Simulation summary

- Te5S (space group C2), (110) surface: r²SCAN surface energy per unit area 0.10 J/m^2
- triclinic Zn4Si10O23F2 (space group P1): r²SCAN (remark: without LO-TO splitting) highest optical phonon frequency at Γ 1239 cm^-1
- monoclinic LiO (space group C2/m): r²SCAN compression modulus 64 GPa; vs observed: LiO (P63/mmc): bulk modulus = 94.77 GPa (powder, synchrotron XRD in a diamond anvil cell to 57 GPa)
- LiSrCuSiS4 (space group Pc): r²SCAN crystallographic density D_x 3.11 g cm⁻³, E_hull (compound itself excluded from the hull) 36 meV/atom, cohesive energy of the solid 4.24 eV/atom